Computed values

Compound & Symmetry & Case & Functional & Remark & Result & expt. \\
\hline
beta-cristobalite SiO$_2$ & I$\bar{4}$2d, no. 122 & - & rigid-ion Morse (force field) & doubtful & average volume per atom 17.0 Å³ per atom & SiO2 (P3121): volume 12.58 Å³/atom (diffraction) \\
Sr6CN2Se & P4/mmm & - & LAK & - & computed min. direct gap 0.546 eV & - \\
dhcp Al & - & +1% biaxial strain in the (0001) plane & revPBE & - & D(E) averaged from about 0.2 eV below to about 0.2 eV above E$_F$ 0.412 states/eV per atom; average Fermi velocity 12.95 10⁵ m/s; E$_{strained}$ − E$_{unstrained}$ 1.602 meV/atom; mean in-plane stress (negative in compression) 1.687 GPa & - \\
BaSrZr2O6 & Pmm2 & - & PBEsol & - & electron band mass 0.57 m_e & - \\